formula, symmetry, case, method, remark, result, experiment
TiGaPt₁₀P₂, "I4/mmm, no. 139", -, GGA-PBEsol, -, average volume per atom 14.9 A^3/atom, -
C₁₆H₁₁IO, "P1, no. 1", -, rVV10, -, ΔEf -0.12 eV atom⁻¹, -
NiGe, "P2₁3, no. 198", uniaxial strain ε = -2% along [111], GGA-PBEsol, "doubtful: the average over energy may be far from the value at the Fermi level itself, and can even change the other way", density of electronic states g(E) within roughly 0.2 eV on either side of the Fermi level 0.409 states/eV per atom, -
pre-perovskite PbTiO₃, "I4/m, no. 87", -, r²SCAN, -, average volume per atom 14.7 A^3/atom, "volume 14.65 Å³/atom (293 K, diffraction)"
HfPt₂S₂Se₄, "P3m1, no. 156", under biaxial strain of -2.4% in the (0001) plane, sX-LDA, -, calculated minimum direct band gap 1.378 eV, -
Ba2FePtO6, Fm-3m, +1.6% biaxial strain in the (110) plane, OFR2, -, net magnetization 0.59 Bohr magnetons per atom, -
Cs2RuF6, P-3m1, -, HSEsol, -, net magnetization 0.22 Bohr magnetons per atom, -
HfMoZr₂Si₄, "Pmmm, no. 47", -, HSE06, -, ΔEf -0.40 eV atom⁻¹, -
InAsS₄, "I4̄, no. 82", -, HSE06, -, calculated minimum direct band gap 3.452 eV; reciprocal of the direction-averaged inverse hole effective mass 1.007 m_e; Hill shear modulus 10.33 GPa; Hill-averaged Young's modulus 25.62 GPa; C11 28.80 GPa; C12 2.44 GPa, -
Au₅Zn₄Ge, "P4/mmm, no. 123", -, HSE06, -, ΔEf -0.15 eV atom⁻¹, -
GeC₂P₄, "Pn3̄m, no. 224", -, HSE06, -, calculated energy band gap 0.00 eV, -
Si₈Ge₃C₃Sn₂, "Pm, no. 6", 4.5 GPa, r²SCAN, -, density of electronic states g(E) within roughly 0.4 eV on either side of the Fermi level 0.099 states/eV per atom, -
V₄Fe₂NiPtSn₄, "I4̄, no. 82", -, MACE-MPA-0 (machine-learned potential), -, average volume per atom 17.4 A^3/atom, -
ordered Cd₀.₅Hg₀.₅Te, "P4/mmm, no. 123", -, GGA-PBEsol, -, B0 58 GPa, -
SrLiSb, "P6₃/mmc, no. 194", -, HSE06, -, elastic Debye temperature θD 282.5 K, -
BaSrHf₂O₆, "P4/mmm, no. 123", -, r²SCAN, -, calculated minimum direct band gap 4.306 eV, -